Calculated properties

When EuZnAlP2 (Cm) is calculated with PBEsol, the calculated band gap is 0.00 eV.
When HfMoC₂ (hafnium molybdenum carbide) (P4/mmm) is calculated with revTPSS, the calculated band gap is 0.00 eV.
We ran GW (G0W0 from PBE) on BaCaTi₂O₆ (barium calcium titanium oxide) (P4mm) (+1.5% (001) biaxial strain) and found that its calculated band gap is 3.25 eV.
We ran LDA on In₂SbAs (P4̄m2) (ordered P4̄m2 structure with 67% unlike-atom pairs) and found that its calculated band gap is 0.00 eV. In the lab, InAs0.50Sb0.50 (alloy, zinc blende, F-43m) shows a band gap of 0.11 eV (film, 5 K, magneto-infrared transmission).
When aluminum nitride (AlN) is calculated with HSE06, the calculated band gap is 5.36 eV. Experiment gives it a band gap of 6.2 eV (2H, 300 K).
We ran PBE on Hf₂ZrO₆ (hafnium zirconium oxide) (P3̄m1) (under 2.5 GPa pressure) and found that its calculated band gap is 3.60 eV.
We ran BLYP on K₂BrI (P4/mmm) and found that its calculated band gap is 4.01 eV.
When tungsten trisulfide (WS₃) (P4/ncc) is calculated with HSE06@PBE, the calculated band gap is 1.47 eV.
When HfZrTi₂S₈ (hafnium zirconium titanium sulfide) (P422) is calculated with WC (remark: doubtful: the gap is so narrow that the bands may be crossed or inverted), the calculated band gap is 0.04 eV.
We ran HSE06 on tungsten disulfide (WS₂) (I4̄2d) (remark: doubtful: the step to a band edge, which was taken from another method's bands, may not hold here) and found that its calculated band gap is 0.00 eV. Measurements on WS2 (phase not stated) find a band gap of 1.35 eV (298 K, bulk).
When ScAlO3 perovskite (Pnma) (-0.75% biaxial strain in the (010) plane) is calculated with mBJ, the calculated band gap is 5.86 eV.
When BaHgF₂Cl₂ (R3̄m) is calculated with HSE06@PBE, the calculated band gap is 4.52 eV.
When CdHgS₂ (cadmium mercury sulfide) (P4̄m2) is calculated with HSE06, the calculated band gap is 1.35 eV.
When SnSi₁₁ (tin silicide) (R3) is calculated with HSE06, the calculated band gap is 0.86 eV.
When aleksite (PbBi₂S₂Te₂) is calculated with HSE06, the calculated band gap is 0.74 eV.
We ran r2SCAN+D4 on In₄Se₃S (P3m1) and found that its calculated band gap is 0.81 eV.
We ran r²SCAN on Sn₂STe (P4/mmm) (under 0.5 GPa pressure) and found that its calculated band gap is 0.00 eV.
When the Co-Pt-Ni compound Co₃PtNi₈ (C2/m) is calculated with r²SCAN, the calculated band gap is 0.00 eV.
We ran r2SCAN+rVV10 on Ni5Al3 (Cmmm) and found that its calculated band gap is 0.00 eV.
When BaCaZr2O6 (I-42m) (on the lattice of BaSrZr2O6) is calculated with PBEsol, the calculated band gap is 3.50 eV.
We ran PBE+U on thortveitite-type scandium disilicate and found that its calculated band gap is 4.45 eV.
When Na2CO3 (C2/m) (+3% biaxial strain in the (010) plane, other dimensions held) is calculated with HSE06@PBE, the calculated band gap is 5.36 eV.
We ran r²SCAN on InGa₃As₃Sb (Cm) and found that its calculated band gap is 0.00 eV.
We ran r2SCAN0 on CdZn₃S₂Se₂ (P3m1) ([11̄00] axis strained uniaxially by -2.4%) and found that its calculated band gap is 2.66 eV.